First-principles data

MgAl2Se2Te2 in C2 by DFT-r2SCAN => cell volume per atom 29.2 Å^3/atom
YFeB in P4/nmm, (001)-plane biaxial strain: +1% by MS1 (remark: doubtful: it relaxed to a cell whose proportions differ from the given one's by over 8%) => cell volume per atom 16.1 Å^3/atom
GeSi6C7 in Imm2 by GFN1-xTB (tight binding) => cell volume per atom 11.4 Å^3/atom
Cd3S2Te in Cm by DFT-r2SCAN => cell volume per atom 28.5 Å^3/atom
Ru3Pt2Ag in Cm, (001)-plane biaxial strain: -1% by DFT-PBEsol => cell volume per atom 14.2 Å^3/atom
CuSnSb in F-43m by PET-OMAD-S (machine-learned potential) => cell volume per atom 22.5 Å^3/atom
Ag2NiSn in P3m1 by DFT (LDA) => cell volume per atom 16.4 Å^3/atom
Hf3Ge2 in P4/mbm by DFT-PBEsol => cell volume per atom 18.3 Å^3/atom
Cs2LiAlH6 in Fm-3m by LAK => cell volume per atom 15.5 Å^3/atom
Hf2CoCu3Al2 in P3m1, +0.8% uniaxial strain parallel to [11-20] by GAM => cell volume per atom 15.2 Å^3/atom
ZnGa2Se4 in Fd-3m by DFT-r2SCAN => cell volume per atom 21.9 Å^3/atom
lead(II) carbonate in Pmmn by rev-vdW-DF2 => cell volume per atom 12.4 Å^3/atom [expt.: PbCO3 (Pnma): volume 13.50 Å³/atom (diffraction)]
CaZrNi2Sb2 in R3m by DFT (LDA) => cell volume per atom 18.9 Å^3/atom
ScTiP2 in P4/mmm by OFR2 => cell volume per atom 16.8 Å^3/atom
Rh3Ni3Ru2Al8 in P4/mmm by BEEF-vdW => cell volume per atom 13.1 Å^3/atom
WNi3 in P2_1/m by DFT-r2SCAN => cell volume per atom 11.6 Å^3/atom
LaFI2 in R3m by vdW-DF-cx => cell volume per atom 30.9 Å^3/atom
MoTe2F in R-3m by PET-OMat-S (machine-learned potential) => cell volume per atom 22.9 Å^3/atom
LaCrC2 in Amm2, parallel magnetic moments by DFT-PBEsol => cell volume per atom 14.1 Å^3/atom
ZrMo2Se2Te4 in P3m1 by rVV10 => cell volume per atom 27.0 Å^3/atom
YFe2Ge2 in I4/mmm, +2.25% biaxial strain in the (001) plane by DFT-PBEsol => cell volume per atom 15.7 Å^3/atom
CrRh4 in I4/m, (001)-plane biaxial strain: -1% by DFT-PBEsol => cell volume per atom 13.0 Å^3/atom
PdPt4 in C2/m, -0.5% uniaxial strain parallel to [010] by EAM (force field) => cell volume per atom 14.9 Å^3/atom
delta-NbNi3, -2% uniaxial strain parallel to [100] by SG4 => cell volume per atom 11.8 Å^3/atom [expt.: unstrained NbNi3 (Pmmn): volume 12.32 Å³/atom (diffraction)]